Calculated properties

1. triclinic SnSi5C4Ge2 in P1, neutral vacant germanium site (Vac_Ge) (next to 4 Si), 24-atom cell, from the pure elements: rev-vdW-DF2 E_f 0.23 eV
2. paraguanajuatite (bismuth selenide), 2D sheet, 2 layers: PBE0@PBE CBM depth below vacuum 4.70 eV
3. rhombohedral TiTaC2 (titanium tantalum carbide) in R-3m, neutral tantalum on the titanium site (Ta_Ti), 28-atom cell: PBEsol mean outward relaxation of the nearest neighbours around the defect 0.016 angstrom, largest host-atom relaxation distance 0.016 angstrom
4. orthorhombic NbW3S8 (niobium tungsten sulfide) in Pmm2, sulfur-site arsenic (As_S) (site 3 of 4), 1 in 16: PBE+D3(BJ) DOS within ~0.4 eV of EF 0.293 states/eV per atom
5. 2H-CuInO2 in P63/mmc, (11-20) surface, 8.4 Å film: HSEsol calculated band-gap energy 1.43 eV
6. cubic PtBiTe (platinum bismuth telluride) in P2_13, neutral tellurium on the platinum site (Te_Pt), 24-atom cell: r2SCAN mean outward relaxation of the nearest neighbours around the defect 0.243 angstrom, largest host-atom relaxation distance 0.274 angstrom
7. trigonal Hf3S5Se in P3m1, sulfur-site arsenic (As_S) (site 1 of 5), 1 in 20: PET-OMat-S+D3(BJ) (machine-learned potential) substitution energy E_sub 2.82 eV
8. SnPtSSe3 in C2/m: rev-vdW-DF2 E_f -0.39 eV per atom
9. orthorhombic Cu2NiO4 (copper nickel oxide) in Imma: PBE DOS within ~0.4 eV of EF 0.690 states/eV per atom
10. stishovite (silica), (100) facet, 8.4 Å film: RPBE+D3 (remark: doubtful: it includes the strain energy of another functional's geometry) surface energy σ 1.30 J m-2; vs experiment: SiO2 (amorphous, fused silica): mean surface energy = 0.3 J/m² (approximate, solid-vapour)
11. rhombohedral RbO3Br in R3m, (11-20) facet, 9.2 Å film: r2SCAN surface energy σ 0.22 J m-2
12. rhombohedral ordered Sn0.2Si0.8C in R3m, silicon-site aluminum (Al_Si) (site 4 of 4), 1 in 16: PET-MAD-S 1.6 (machine-learned potential) substitution energy E_sub 0.72 eV
13. α-PbO in P4/nmm, sheet, 1 layer: SevenNet-0 (machine-learned potential) (remark: doubtful: it includes the strain energy of another functional's geometry) E_f -1.15 eV per atom
14. Sn2S3Te in P3m1: r²SCAN+rVV10 DOS within ~0.4 eV of EF 0.226 states/eV per atom
15. rhombohedral GeBi2Te4 in R-3m, tellurium-site antimony (Sb_Te) (3-fold site), 1 in 16: r²SCAN+rVV10 lattice parameter a 4.319 angstrom, lattice parameter c 41.69 angstrom, average bond length at the dopant site (3 nearest neighbors) 3.004 angstrom, volume change per atom -1.627 %
16. In5P3Sb2 in R3m, (11-20) surface, 6.5 Å film: r2SCAN mean nearest-neighbour (NN) spacing 2.625 angstrom, height difference between the highest and lowest nuclei in the film 5.290 angstrom, closest atom–atom distance 2.518 angstrom
17. tetragonal LuNi2B2C (lutetium nickel borocarbide) in I4/mmm, (100) facet, 5.1 Å film: r2SCAN vacuum work function 4.26 eV
18. Zn3STe2 in I-4m2: PBE conduction-band effective mass 0.10 m_0
19. 1T-PtSe2 in P-3m1, Bi substituting for Se, under +1.6% of biaxial strain in the (0001) plane, 1 in 18: LDA DOS within ~0.4 eV of EF 0.273 states/eV per atom
20. LiCo2O4 in P2/m: PBE lattice parameter a 4.864 angstrom, unit-cell edge length b 2.830 angstrom, lattice parameter c 5.139 angstrom, conventional unit-cell parameter β 109.6 °; vs experiment: a = 4.866, b = 2.81, c = 5.058 Å (X-ray powder diffraction, on the paper's own axes)
21. Li2HfN2 in P-3m1, (10-11) surface, 10.0 Å film: r2SCAN calculated direct band gap 1.550 eV
22. monoclinic Hf2ZrSe6 (hafnium zirconium selenide) in C2/m, 2D sheet, 2 layers: GLLB-SC calculated direct band gap 1.184 eV
23. orthorhombic intermetallic TiMo2 in Fmmm, (010) facet, 11.4 Å film: PBE mean nearest-neighbour (NN) spacing 2.690 angstrom, height difference between the highest and lowest nuclei in the film 9.172 angstrom, closest atom–atom distance 2.645 angstrom
24. orthorhombic HfWIr2O8 (hafnium tungsten iridium oxide) in Pmmm: PBEsol calculated density 10.74 g/cc, mean nearest-neighbour (NN) spacing 1.988 angstrom, lattice parameter a 3.134 angstrom, unit-cell edge length b 6.534 angstrom, lattice parameter c 6.606 angstrom, average bond length from Ir to its 6 closest atoms 2.026 angstrom